Relaxed structures from a DFT study of Co on Mo's site in MoSe2 (P63/mmc)

They can include metastable forms and reference structures, such as a clean host or a free molecule. Learned potentials proposed many of the starting structures, and made any amorphous part.

A periodic cell (CoMo17Se36, charge -1), relaxed in r2SCAN+rVV10 with forces of up to 0.16 eV/Å left:
54
Lattice="9.916 0 0 4.958 8.5875 0 0 0 13.0926" pbc="T T T"
Se 11.541 6.696 1.53
Se 1.677 0.942 1.645
Se 4.975 0.944 1.592
Se 3.278 3.828 1.622
Se 6.562 3.858 1.591
Se 4.959 6.715 1.623
Se 8.289 6.675 1.588
Se 8.367 1.029 1.768
Se 9.908 3.661 1.784
Co 10.094 1.768 3.267
Mo 3.351 1.912 3.269
Mo 6.528 1.992 3.271
Mo 4.928 4.797 3.269
Mo 8.163 4.803 3.269
Mo 11.578 4.884 3.271
Mo 6.659 7.601 3.269
Mo 9.94 7.61 3.268
Mo 13.141 7.565 3.268
Se 8.372 1.032 4.768
Se 9.91 3.662 4.75
Se 1.679 0.942 4.895
Se 4.974 0.942 4.946
Se 3.277 3.828 4.919
Se 6.563 3.86 4.949
Se 4.957 6.716 4.915
Se 8.29 6.676 4.949
Se 11.546 6.703 5.006
Se 3.301 1.911 8.157
Se 6.607 1.911 8.158
Se 9.912 1.91 8.155
Se 4.952 4.774 8.156
Se 8.258 4.77 8.158
Se 11.562 4.771 8.155
Se 6.606 7.634 8.158
Se 9.913 7.638 8.158
Se 13.217 7.638 8.156
Mo 1.653 0.96 9.816
Mo 4.961 0.962 9.818
Mo 8.266 0.962 9.817
Mo 3.304 3.825 9.817
Mo 6.61 3.822 9.817
Mo 9.917 3.821 9.817
Mo 4.958 6.687 9.817
Mo 8.265 6.685 9.817
Mo 11.57 6.684 9.816
Se 3.301 1.911 11.476
Se 6.61 1.911 11.478
Se 9.913 1.909 11.475
Se 4.952 4.774 11.477
Se 8.259 4.77 11.476
Se 11.562 4.772 11.477
Se 6.607 7.637 11.476
Se 9.915 7.635 11.475
Se 13.217 7.638 11.477

A periodic cell (CoMo17Se36, charge -1, atomic moments summing to 1.9 μB), relaxed in r2SCAN+rVV10 with forces of up to 0.10 eV/Å left:
54
Lattice="9.916 0 0 4.958 8.5875 0 0 0 13.0926" pbc="T T T"
Se 4.959 0.935 1.56
Se 3.302 3.818 1.618
Se 6.614 3.827 1.615
Se 4.965 6.675 1.609
Se 8.291 6.698 1.572
Se 11.547 6.69 1.569
Se 1.599 0.98 1.727
Se 9.908 3.754 1.721
Se 8.346 1.007 1.755
Mo 3.386 1.905 3.272
Mo 6.511 1.919 3.273
Co 9.961 1.932 3.269
Mo 4.956 4.771 3.27
Mo 8.218 4.85 3.272
Mo 11.598 4.835 3.27
Mo 6.648 7.55 3.27
Mo 13.191 7.545 3.268
Mo 9.913 7.639 3.271
Se 1.597 0.982 4.816
Se 8.344 1.004 4.788
Se 9.908 3.762 4.822
Se 3.301 3.819 4.923
Se 6.614 3.829 4.927
Se 4.964 6.675 4.931
Se 4.956 0.933 4.983
Se 8.289 6.7 4.969
Se 11.55 6.693 4.969
Se 3.302 1.907 8.155
Se 6.61 1.908 8.155
Se 9.914 1.907 8.155
Se 4.955 4.769 8.154
Se 8.262 4.769 8.155
Se 11.567 4.768 8.155
Se 6.607 7.633 8.156
Se 9.916 7.635 8.157
Se 13.22 7.634 8.155
Mo 1.654 0.958 9.815
Mo 4.961 0.959 9.816
Mo 8.268 0.959 9.815
Mo 3.308 3.819 9.815
Mo 6.614 3.821 9.815
Mo 9.919 3.819 9.815
Mo 4.96 6.682 9.815
Mo 8.267 6.683 9.815
Mo 11.573 6.681 9.815
Se 3.302 1.907 11.476
Se 6.611 1.908 11.476
Se 9.914 1.907 11.475
Se 4.956 4.769 11.476
Se 8.261 4.769 11.475
Se 11.567 4.768 11.475
Se 6.608 7.634 11.474
Se 9.917 7.632 11.473
Se 13.22 7.634 11.475

A periodic cell (CoMo17Se36, charge -1, atomic moments summing to 3.7 μB), relaxed in r2SCAN+rVV10:
54
Lattice="9.916 0 0 4.958 8.5875 0 0 0 13.0926" pbc="T T T"
Se 4.968 0.946 1.587
Se 3.289 3.812 1.621
Se 6.615 3.825 1.615
Se 4.965 6.673 1.613
Se 8.279 6.696 1.593
Se 11.563 6.697 1.589
Se 1.625 0.955 1.669
Se 8.336 0.994 1.697
Se 9.902 3.809 1.661
Mo 3.342 1.893 3.269
Mo 6.569 1.918 3.272
Co 9.879 1.857 3.271
Mo 4.952 4.764 3.27
Mo 8.242 4.819 3.269
Mo 11.57 4.816 3.271
Mo 6.634 7.587 3.272
Mo 9.919 7.638 3.27
Mo 13.21 7.589 3.269
Se 8.335 0.995 4.843
Se 1.624 0.954 4.87
Se 3.289 3.811 4.919
Se 6.616 3.826 4.925
Se 9.904 3.809 4.881
Se 4.964 6.672 4.928
Se 8.28 6.693 4.947
Se 4.965 0.945 4.953
Se 11.564 6.699 4.95
Se 3.304 1.908 8.155
Se 6.612 1.909 8.156
Se 9.917 1.911 8.156
Se 4.957 4.771 8.156
Se 8.264 4.771 8.155
Se 11.566 4.771 8.154
Se 6.609 7.634 8.155
Se 9.916 7.635 8.158
Se 13.222 7.635 8.156
Mo 1.658 0.959 9.815
Mo 4.963 0.96 9.816
Mo 8.27 0.96 9.816
Mo 3.308 3.82 9.816
Mo 6.616 3.822 9.815
Mo 9.92 3.823 9.816
Mo 4.963 6.684 9.816
Mo 8.267 6.683 9.816
Mo 11.574 6.683 9.815
Se 3.304 1.907 11.477
Se 6.613 1.909 11.475
Se 9.917 1.909 11.475
Se 4.957 4.77 11.475
Se 8.263 4.77 11.477
Se 11.567 4.771 11.477
Se 6.611 7.635 11.476
Se 9.917 7.633 11.474
Se 13.222 7.635 11.475

A periodic cell (CoMo17Se36, charge +1), relaxed in r2SCAN+rVV10 with forces of up to 0.15 eV/Å left:
54
Lattice="9.916 0 0 4.958 8.5875 0 0 0 13.0926" pbc="T T T"
Se 4.955 0.954 1.6
Se 3.285 3.801 1.617
Se 6.628 3.808 1.606
Se 4.955 6.622 1.583
Se 8.276 6.703 1.563
Se 11.553 6.696 1.59
Se 9.899 3.837 1.667
Se 1.532 0.958 1.752
Se 8.43 1.001 1.768
Mo 3.319 1.899 3.274
Mo 6.582 1.921 3.272
Co 9.968 2.111 3.276
Mo 4.955 4.743 3.273
Mo 8.231 4.846 3.273
Mo 11.56 4.806 3.274
Mo 6.595 7.483 3.275
Mo 13.244 7.518 3.272
Mo 9.903 7.646 3.273
Se 1.534 0.961 4.8
Se 8.427 1.001 4.778
Se 4.958 0.954 4.945
Se 3.285 3.8 4.93
Se 6.63 3.807 4.939
Se 9.899 3.842 4.882
Se 4.953 6.62 4.963
Se 8.277 6.703 4.985
Se 11.555 6.698 4.955
Se 3.3 1.903 8.162
Se 6.611 1.902 8.162
Se 9.914 1.904 8.166
Se 4.955 4.762 8.166
Se 8.261 4.766 8.164
Se 11.567 4.766 8.163
Se 6.607 7.631 8.165
Se 9.916 7.633 8.166
Se 13.221 7.63 8.164
Mo 1.654 0.956 9.822
Mo 4.961 0.958 9.819
Mo 8.268 0.955 9.821
Mo 3.307 3.814 9.821
Mo 6.615 3.814 9.82
Mo 9.919 3.817 9.82
Mo 4.962 6.679 9.82
Mo 8.267 6.681 9.82
Mo 11.574 6.68 9.82
Se 3.303 1.903 11.479
Se 6.61 1.902 11.478
Se 9.913 1.905 11.476
Se 4.955 4.762 11.475
Se 8.261 4.766 11.475
Se 11.566 4.766 11.477
Se 6.607 7.63 11.477
Se 9.917 7.631 11.475
Se 13.221 7.629 11.477

A periodic cell (CoMo17Se36, charge +1, atomic moments summing to 1.9 μB), relaxed in r2SCAN+rVV10 with forces of up to 0.12 eV/Å left:
54
Lattice="9.916 0 0 4.958 8.5875 0 0 0 13.0926" pbc="T T T"
Se 4.972 0.951 1.594
Se 3.279 3.805 1.611
Se 6.591 3.828 1.597
Se 4.956 6.656 1.594
Se 8.279 6.691 1.579
Se 11.566 6.696 1.591
Se 1.598 0.953 1.695
Se 8.414 1.039 1.749
Se 9.887 3.779 1.689
Mo 3.323 1.888 3.27
Mo 6.57 1.945 3.271
Co 10.044 1.991 3.269
Mo 4.936 4.757 3.269
Mo 8.196 4.82 3.27
Mo 11.557 4.8 3.269
Mo 6.617 7.549 3.269
Mo 9.921 7.638 3.269
Mo 13.232 7.575 3.268
Se 1.597 0.952 4.846
Se 8.415 1.038 4.79
Se 9.887 3.78 4.848
Se 4.971 0.949 4.946
Se 3.278 3.806 4.928
Se 6.592 3.828 4.943
Se 4.956 6.656 4.942
Se 11.568 6.697 4.946
Se 8.279 6.691 4.959
Se 3.301 1.904 8.159
Se 6.609 1.905 8.159
Se 9.913 1.905 8.162
Se 4.953 4.767 8.163
Se 8.26 4.768 8.159
Se 11.564 4.768 8.158
Se 6.607 7.632 8.161
Se 9.914 7.633 8.162
Se 13.219 7.633 8.159
Mo 1.654 0.957 9.817
Mo 4.961 0.958 9.817
Mo 8.266 0.958 9.816
Mo 3.305 3.818 9.816
Mo 6.614 3.818 9.816
Mo 9.918 3.819 9.815
Mo 4.959 6.683 9.817
Mo 8.266 6.682 9.816
Mo 11.572 6.682 9.816
Se 3.301 1.905 11.475
Se 6.609 1.906 11.474
Se 9.912 1.907 11.471
Se 4.953 4.767 11.47
Se 8.261 4.768 11.472
Se 11.563 4.769 11.473
Se 6.607 7.632 11.473
Se 9.915 7.632 11.471
Se 13.217 7.633 11.473

A periodic cell (CoMo17Se36, charge +3), relaxed in r2SCAN+rVV10 with forces of up to 0.11 eV/Å left:
54
Lattice="9.916 0 0 4.958 8.5875 0 0 0 13.0926" pbc="T T T"
Se 4.975 0.958 1.605
Se 3.313 3.814 1.605
Se 6.621 3.825 1.599
Se 4.976 6.67 1.593
Se 8.295 6.696 1.573
Se 11.576 6.693 1.593
Se 1.586 0.975 1.716
Se 8.386 1.015 1.728
Se 9.909 3.774 1.689
Mo 3.33 1.918 3.275
Mo 6.591 1.937 3.278
Co 9.966 1.976 3.276
Mo 4.964 4.768 3.272
Mo 8.224 4.827 3.272
Mo 11.592 4.796 3.267
Mo 6.632 7.553 3.272
Mo 9.927 7.643 3.272
Mo 13.237 7.578 3.268
Se 1.582 0.977 4.839
Se 8.384 1.009 4.823
Se 9.913 3.784 4.844
Se 4.97 0.96 4.945
Se 3.305 3.824 4.936
Se 6.624 3.833 4.949
Se 11.575 6.696 4.947
Se 4.97 6.667 4.95
Se 8.292 6.701 4.972
Se 3.317 1.909 8.17
Se 6.621 1.907 8.169
Se 9.928 1.91 8.171
Se 4.968 4.776 8.173
Se 8.276 4.775 8.167
Se 11.579 4.774 8.166
Se 6.622 7.639 8.17
Se 9.926 7.641 8.171
Se 13.233 7.639 8.167
Mo 1.67 0.966 9.822
Mo 4.976 0.964 9.823
Mo 8.281 0.966 9.819
Mo 3.321 3.827 9.819
Mo 6.632 3.826 9.816
Mo 9.934 3.827 9.814
Mo 4.976 6.694 9.822
Mo 8.28 6.691 9.819
Mo 11.586 6.692 9.816
Se 3.314 1.913 11.472
Se 6.623 1.914 11.471
Se 9.925 1.916 11.467
Se 4.969 4.775 11.464
Se 8.275 4.776 11.467
Se 11.576 4.779 11.467
Se 6.622 7.642 11.471
Se 9.928 7.637 11.468
Se 13.227 7.642 11.468

A periodic cell (CoMo17Se36, charge -3), relaxed in r2SCAN+rVV10 with forces of up to 0.15 eV/Å left:
54
Lattice="9.916 0 0 4.958 8.5875 0 0 0 13.0926" pbc="T T T"
Se 1.76 0.924 1.555
Se 4.971 0.948 1.561
Se 8.183 0.958 1.575
Se 6.628 3.896 1.645
Se 8.329 6.624 1.63
Se 11.527 6.637 1.614
Se 4.97 6.718 1.623
Se 3.267 3.873 1.66
Se 9.911 3.507 2.015
Co 9.932 1.27 3.029
Mo 6.703 7.66 3.231
Mo 13.143 7.654 3.237
Mo 3.404 1.944 3.256
Mo 6.505 1.982 3.256
Mo 4.948 4.818 3.289
Mo 9.934 7.645 3.296
Mo 8.22 4.828 3.393
Mo 11.573 4.852 3.384
Se 8.369 1.119 4.73
Se 1.577 1.075 4.75
Se 4.97 6.776 4.887
Se 4.971 0.964 4.975
Se 3.317 3.841 4.955
Se 6.566 3.859 4.972
Se 8.258 6.775 4.98
Se 11.595 6.774 4.994
Se 9.898 3.999 5.147
Se 8.262 4.78 8.143
Se 11.566 4.78 8.14
Se 3.304 1.92 8.161
Se 6.612 1.92 8.161
Se 9.913 1.919 8.153
Se 4.956 4.793 8.152
Se 6.606 7.646 8.162
Se 9.918 7.646 8.154
Se 13.222 7.647 8.156
Mo 1.655 0.972 9.824
Mo 4.964 0.971 9.823
Mo 8.268 0.968 9.825
Mo 3.305 3.838 9.82
Mo 6.613 3.834 9.822
Mo 9.92 3.835 9.812
Mo 4.96 6.698 9.825
Mo 8.267 6.685 9.817
Mo 11.574 6.685 9.816
Se 3.306 1.925 11.484
Se 6.613 1.923 11.488
Se 9.915 1.922 11.486
Se 4.956 4.785 11.486
Se 8.264 4.777 11.483
Se 11.562 4.78 11.485
Se 6.615 7.644 11.486
Se 9.917 7.638 11.479
Se 13.215 7.645 11.49

A periodic cell (CoMo17Se36, charge -3, atomic moments summing to 1.9 μB), relaxed in r2SCAN+rVV10 with forces of up to 0.11 eV/Å left:
54
Lattice="9.916 0 0 4.958 8.5875 0 0 0 13.0926" pbc="T T T"
Se 4.983 0.939 1.551
Se 3.281 3.792 1.641
Se 6.621 3.814 1.617
Se 4.977 6.652 1.612
Se 8.281 6.698 1.6
Se 11.559 6.713 1.557
Se 1.581 0.991 1.716
Se 8.329 0.958 1.703
Se 9.927 3.833 1.654
Mo 3.408 1.846 3.271
Mo 6.547 1.891 3.27
Co 9.671 2.1 3.265
Mo 4.96 4.755 3.271
Mo 8.262 4.819 3.267
Mo 11.577 4.878 3.272
Mo 13.204 7.527 3.269
Mo 6.628 7.568 3.274
Mo 9.936 7.659 3.271
Se 1.592 0.982 4.836
Se 8.335 0.962 4.835
Se 3.282 3.793 4.902
Se 6.624 3.816 4.919
Se 9.929 3.829 4.885
Se 4.972 6.65 4.934
Se 8.284 6.693 4.943
Se 4.981 0.938 4.992
Se 11.562 6.717 4.984
Se 3.306 1.902 8.143
Se 4.962 4.766 8.148
Se 6.612 7.629 8.145
Se 13.229 7.635 8.148
Se 6.619 1.9 8.15
Se 9.924 1.908 8.153
Se 8.267 4.767 8.151
Se 11.574 4.766 8.153
Se 9.92 7.634 8.154
Mo 1.666 0.947 9.813
Mo 4.96 0.96 9.816
Mo 8.275 0.953 9.815
Mo 3.315 3.81 9.815
Mo 6.616 3.813 9.814
Mo 9.921 3.823 9.818
Mo 4.963 6.679 9.815
Mo 8.264 6.679 9.815
Mo 11.58 6.679 9.814
Se 3.305 1.902 11.486
Se 6.619 1.902 11.482
Se 9.926 1.905 11.48
Se 4.963 4.766 11.482
Se 8.261 4.768 11.478
Se 11.575 4.766 11.477
Se 6.612 7.631 11.485
Se 9.922 7.631 11.476
Se 13.228 7.633 11.478

A periodic cell (CoMo17Se36, charge -3, atomic moments summing to 3.6 μB), relaxed in r2SCAN+rVV10 with forces of up to 0.18 eV/Å left:
54
Lattice="9.916 0 0 4.958 8.5875 0 0 0 13.0926" pbc="T T T"
Se 4.961 0.955 1.593
Se 3.288 3.803 1.628
Se 6.626 3.814 1.621
Se 9.916 3.862 1.608
Se 4.964 6.66 1.622
Se 8.276 6.697 1.597
Se 11.56 6.702 1.574
Se 1.596 0.95 1.676
Se 8.335 0.961 1.686
Mo 3.337 1.885 3.273
Mo 6.577 1.903 3.268
Co 9.876 2.089 3.265
Mo 4.957 4.758 3.272
Mo 8.274 4.822 3.267
Mo 11.559 4.837 3.266
Mo 13.189 7.541 3.274
Mo 6.638 7.561 3.275
Mo 9.921 7.639 3.27
Se 1.609 0.945 4.879
Se 4.968 0.955 4.947
Se 8.336 0.956 4.854
Se 3.284 3.805 4.913
Se 6.63 3.814 4.915
Se 9.916 3.851 4.922
Se 4.963 6.657 4.928
Se 8.281 6.691 4.945
Se 11.557 6.695 4.966
Se 3.303 1.904 8.147
Se 6.614 1.899 8.145
Se 8.265 4.768 8.15
Se 11.565 4.767 8.148
Se 6.611 7.631 8.149
Se 13.222 7.638 8.146
Se 9.918 1.907 8.154
Se 4.96 4.764 8.158
Se 9.915 7.632 8.156
Mo 1.662 0.948 9.814
Mo 4.962 0.958 9.816
Mo 8.26 0.956 9.816
Mo 3.303 3.812 9.815
Mo 6.621 3.805 9.816
Mo 9.917 3.824 9.817
Mo 4.963 6.684 9.816
Mo 8.263 6.678 9.816
Mo 11.576 6.678 9.813
Se 3.302 1.903 11.483
Se 6.615 1.898 11.489
Se 9.919 1.906 11.477
Se 4.96 4.764 11.473
Se 8.264 4.768 11.481
Se 11.569 4.769 11.48
Se 6.612 7.633 11.482
Se 9.92 7.629 11.476
Se 13.222 7.636 11.481

A periodic cell (CoMo17Se36, charge -2, atomic moments summing to 0.9 μB), relaxed in r2SCAN+rVV10 with forces of up to 0.11 eV/Å left:
54
Lattice="9.916 0 0 4.958 8.5875 0 0 0 13.0926" pbc="T T T"
Se 1.777 0.884 1.518
Se 4.98 0.953 1.572
Se 8.231 0.986 1.6
Se 8.331 6.622 1.628
Se 4.962 6.699 1.619
Se 11.544 6.654 1.631
Se 3.242 3.856 1.663
Se 6.615 3.891 1.652
Se 9.888 3.561 1.971
Co 10.02 1.366 3.018
Mo 6.693 7.645 3.224
Mo 13.182 7.67 3.244
Mo 3.36 1.908 3.253
Mo 6.518 1.987 3.263
Mo 4.933 4.803 3.292
Mo 9.93 7.654 3.295
Mo 8.199 4.833 3.397
Mo 11.544 4.838 3.384
Se 8.416 1.152 4.719
Se 1.596 1.02 4.786
Se 4.971 6.761 4.889
Se 4.965 0.967 4.964
Se 3.289 3.819 4.95
Se 6.551 3.853 4.982
Se 8.258 6.78 4.98
Se 11.599 6.778 4.977
Se 9.876 4.031 5.149
Se 8.26 4.78 8.15
Se 11.565 4.78 8.148
Se 3.303 1.917 8.163
Se 6.61 1.918 8.162
Se 9.914 1.917 8.158
Se 4.952 4.786 8.158
Se 6.604 7.645 8.163
Se 9.917 7.644 8.158
Se 13.221 7.647 8.161
Mo 1.654 0.968 9.825
Mo 4.962 0.967 9.823
Mo 8.267 0.97 9.825
Mo 3.305 3.833 9.821
Mo 6.61 3.833 9.822
Mo 9.918 3.833 9.813
Mo 4.959 6.694 9.824
Mo 8.265 6.688 9.817
Mo 11.572 6.688 9.819
Se 3.305 1.921 11.483
Se 6.609 1.921 11.484
Se 9.915 1.922 11.484
Se 4.952 4.781 11.484
Se 8.264 4.777 11.479
Se 11.561 4.777 11.482
Se 6.612 7.639 11.483
Se 9.914 7.637 11.479
Se 13.215 7.643 11.485

A periodic cell (CoMo17Se36, charge -2, atomic moments summing to 2.8 μB), relaxed in r2SCAN+rVV10 with forces of up to 0.15 eV/Å left:
54
Lattice="9.916 0 0 4.958 8.5875 0 0 0 13.0926" pbc="T T T"
Se 4.972 0.93 1.546
Se 3.284 3.811 1.626
Se 6.609 3.832 1.617
Se 4.965 6.681 1.617
Se 8.282 6.704 1.588
Se 11.562 6.699 1.581
Se 1.649 0.967 1.678
Se 8.317 1.013 1.719
Se 9.898 3.789 1.681
Co 9.947 1.718 3.274
Mo 3.399 1.876 3.27
Mo 6.503 1.917 3.272
Mo 4.949 4.769 3.269
Mo 8.223 4.843 3.267
Mo 11.574 4.837 3.268
Mo 6.646 7.591 3.272
Mo 9.922 7.648 3.27
Mo 13.199 7.585 3.27
Se 8.313 1.011 4.824
Se 9.899 3.779 4.85
Se 1.646 0.966 4.862
Se 3.283 3.813 4.911
Se 6.612 3.835 4.921
Se 4.963 6.679 4.926
Se 4.966 0.928 4.996
Se 8.284 6.7 4.951
Se 11.562 6.698 4.956
Se 3.305 1.912 8.155
Se 6.611 1.911 8.156
Se 9.915 1.915 8.153
Se 4.955 4.775 8.152
Se 8.264 4.772 8.151
Se 11.564 4.772 8.151
Se 6.607 7.636 8.155
Se 9.916 7.638 8.155
Se 13.222 7.64 8.153
Mo 1.656 0.962 9.815
Mo 4.962 0.961 9.818
Mo 8.27 0.964 9.816
Mo 3.307 3.824 9.816
Mo 6.613 3.825 9.816
Mo 9.919 3.826 9.817
Mo 4.96 6.686 9.816
Mo 8.266 6.683 9.815
Mo 11.574 6.685 9.815
Se 3.303 1.911 11.479
Se 6.613 1.911 11.479
Se 9.916 1.912 11.479
Se 4.955 4.774 11.48
Se 8.262 4.772 11.481
Se 11.565 4.773 11.482
Se 6.609 7.637 11.477
Se 9.916 7.633 11.477
Se 13.22 7.638 11.477

A periodic cell (CoMo17Se36, atomic moments summing to 0.9 μB), relaxed in r2SCAN+rVV10 with forces of up to 0.13 eV/Å left:
54
Lattice="9.916 0 0 4.958 8.5875 0 0 0 13.0926" pbc="T T T"
Se 4.965 0.943 1.577
Se 3.276 3.789 1.623
Se 6.62 3.808 1.617
Se 4.955 6.614 1.59
Se 8.273 6.701 1.579
Se 11.56 6.7 1.595
Se 9.898 3.842 1.655
Se 1.534 0.973 1.756
Se 8.436 1.023 1.782
Mo 3.347 1.873 3.273
Mo 6.557 1.907 3.275
Co 9.985 2.127 3.274
Mo 4.944 4.733 3.274
Mo 8.226 4.837 3.274
Mo 11.559 4.808 3.273
Mo 6.586 7.499 3.273
Mo 13.249 7.527 3.272
Mo 9.908 7.652 3.274
Se 1.534 0.973 4.794
Se 8.436 1.022 4.766
Se 3.276 3.789 4.924
Se 6.621 3.808 4.931
Se 9.898 3.844 4.891
Se 4.963 0.942 4.971
Se 4.953 6.614 4.955
Se 8.273 6.701 4.969
Se 11.563 6.702 4.952
Se 3.301 1.902 8.162
Se 6.611 1.903 8.162
Se 9.914 1.905 8.163
Se 4.954 4.762 8.164
Se 8.26 4.766 8.163
Se 11.566 4.766 8.162
Se 6.607 7.63 8.163
Se 9.915 7.632 8.165
Se 13.221 7.63 8.162
Mo 1.654 0.955 9.821
Mo 4.961 0.956 9.82
Mo 8.268 0.955 9.82
Mo 3.307 3.814 9.82
Mo 6.614 3.815 9.82
Mo 9.919 3.817 9.82
Mo 4.961 6.678 9.82
Mo 8.266 6.681 9.82
Mo 11.574 6.68 9.82
Se 3.301 1.902 11.48
Se 6.611 1.902 11.479
Se 9.914 1.904 11.477
Se 4.954 4.763 11.477
Se 8.26 4.766 11.476
Se 11.566 4.766 11.478
Se 6.607 7.63 11.478
Se 9.917 7.63 11.476
Se 13.221 7.629 11.478

A periodic cell (CoMo17Se36, atomic moments summing to 2.8 μB), relaxed in r2SCAN+rVV10 with forces of up to 0.11 eV/Å left:
54
Lattice="9.916 0 0 4.958 8.5875 0 0 0 13.0926" pbc="T T T"
Se 4.958 0.943 1.583
Se 3.308 3.821 1.611
Se 6.617 3.825 1.611
Se 4.964 6.674 1.605
Se 8.284 6.697 1.582
Se 11.559 6.69 1.584
Se 1.588 0.981 1.71
Se 8.338 0.999 1.723
Se 9.909 3.755 1.71
Mo 3.35 1.913 3.27
Mo 6.548 1.918 3.271
Co 9.945 1.918 3.268
Mo 4.958 4.77 3.27
Mo 8.232 4.831 3.272
Mo 11.596 4.813 3.27
Mo 6.632 7.574 3.268
Mo 9.914 7.636 3.27
Mo 13.207 7.572 3.268
Se 1.588 0.982 4.83
Se 8.338 0.998 4.817
Se 9.909 3.759 4.832
Se 3.308 3.821 4.929
Se 6.617 3.825 4.93
Se 4.964 6.674 4.932
Se 4.957 0.942 4.958
Se 8.283 6.699 4.958
Se 11.561 6.691 4.955
Se 3.302 1.907 8.157
Se 6.61 1.907 8.157
Se 9.914 1.907 8.159
Se 4.956 4.769 8.159
Se 8.263 4.769 8.158
Se 11.566 4.769 8.157
Se 6.609 7.634 8.158
Se 9.916 7.634 8.16
Se 13.22 7.634 8.157
Mo 1.655 0.959 9.816
Mo 4.962 0.96 9.816
Mo 8.268 0.958 9.816
Mo 3.308 3.82 9.816
Mo 6.615 3.82 9.816
Mo 9.92 3.82 9.816
Mo 4.962 6.684 9.816
Mo 8.267 6.683 9.816
Mo 11.574 6.683 9.816
Se 3.303 1.907 11.475
Se 6.61 1.907 11.475
Se 9.914 1.907 11.472
Se 4.956 4.769 11.473
Se 8.263 4.769 11.474
Se 11.566 4.769 11.474
Se 6.609 7.634 11.474
Se 9.916 7.633 11.472
Se 13.22 7.634 11.474

A periodic cell (CoMo17Se36, charge +2, atomic moments summing to 0.9 μB), relaxed in r2SCAN+rVV10 with forces of up to 0.13 eV/Å left:
54
Lattice="9.916 0 0 4.958 8.5875 0 0 0 13.0926" pbc="T T T"
Se 4.958 0.959 1.607
Se 3.293 3.8 1.613
Se 6.625 3.808 1.605
Se 4.958 6.629 1.585
Se 8.278 6.695 1.576
Se 11.559 6.693 1.594
Se 1.531 0.967 1.743
Se 8.412 0.999 1.749
Se 9.902 3.824 1.662
Mo 3.311 1.904 3.276
Mo 6.592 1.921 3.277
Co 9.943 2.091 3.275
Mo 4.955 4.745 3.274
Mo 8.24 4.822 3.274
Mo 11.564 4.794 3.272
Mo 6.597 7.509 3.272
Mo 13.241 7.534 3.269
Mo 9.909 7.647 3.274
Se 1.528 0.967 4.811
Se 8.413 0.996 4.799
Se 4.958 0.959 4.943
Se 3.29 3.805 4.935
Se 6.626 3.811 4.944
Se 9.903 3.829 4.881
Se 4.955 6.628 4.959
Se 8.275 6.699 4.972
Se 11.56 6.696 4.951
Se 3.302 1.901 8.167
Se 6.61 1.899 8.166
Se 9.915 1.902 8.169
Se 4.956 4.764 8.17
Se 8.263 4.767 8.166
Se 11.567 4.766 8.165
Se 6.609 7.63 8.167
Se 9.914 7.632 8.169
Se 13.221 7.629 8.166
Mo 1.656 0.956 9.823
Mo 4.962 0.956 9.822
Mo 8.269 0.956 9.82
Mo 3.308 3.816 9.82
Mo 6.618 3.815 9.818
Mo 9.92 3.818 9.817
Mo 4.963 6.682 9.822
Mo 8.267 6.682 9.821
Mo 11.574 6.681 9.819
Se 3.301 1.904 11.477
Se 6.611 1.904 11.476
Se 9.913 1.906 11.472
Se 4.956 4.764 11.47
Se 8.262 4.767 11.472
Se 11.565 4.768 11.473
Se 6.608 7.632 11.475
Se 9.916 7.63 11.472
Se 13.218 7.631 11.474

A periodic cell (CoMo17Se36, charge +1), relaxed in r2SCAN+rVV10 with forces of up to 0.14 eV/Å left:
54
Lattice="9.916 0 0 4.958 8.5875 0 0 0 13.0926" pbc="T T T"
Se 8.289 6.698 1.542
Se 4.96 0.946 1.59
Se 3.287 3.81 1.615
Se 6.601 3.823 1.591
Se 4.958 6.665 1.588
Se 11.557 6.69 1.588
Se 1.601 0.941 1.713
Se 9.88 3.791 1.703
Se 8.407 1.035 1.763
Mo 3.332 1.896 3.271
Mo 6.552 1.949 3.27
Co 10.04 1.992 3.268
Mo 4.954 4.767 3.27
Mo 11.569 4.806 3.269
Mo 8.172 4.864 3.268
Mo 6.638 7.504 3.27
Mo 9.908 7.632 3.269
Mo 13.23 7.555 3.268
Se 1.601 0.941 4.829
Se 8.409 1.033 4.775
Se 9.88 3.794 4.833
Se 4.961 0.944 4.949
Se 3.286 3.809 4.925
Se 6.604 3.823 4.946
Se 4.957 6.664 4.949
Se 11.558 6.69 4.949
Se 8.29 6.697 4.996
Se 3.3 1.905 8.159
Se 6.609 1.906 8.159
Se 9.913 1.905 8.161
Se 4.952 4.766 8.162
Se 8.259 4.768 8.16
Se 11.565 4.768 8.158
Se 6.607 7.632 8.162
Se 9.915 7.634 8.163
Se 13.219 7.633 8.159
Mo 1.653 0.958 9.818
Mo 4.961 0.96 9.817
Mo 8.267 0.958 9.817
Mo 3.305 3.817 9.816
Mo 6.612 3.819 9.817
Mo 9.918 3.818 9.815
Mo 4.96 6.682 9.816
Mo 8.265 6.682 9.817
Mo 11.573 6.681 9.817
Se 3.301 1.906 11.475
Se 6.609 1.906 11.474
Se 9.913 1.907 11.472
Se 4.952 4.767 11.471
Se 8.26 4.767 11.471
Se 11.564 4.767 11.474
Se 6.606 7.631 11.473
Se 9.917 7.632 11.47
Se 13.219 7.632 11.474
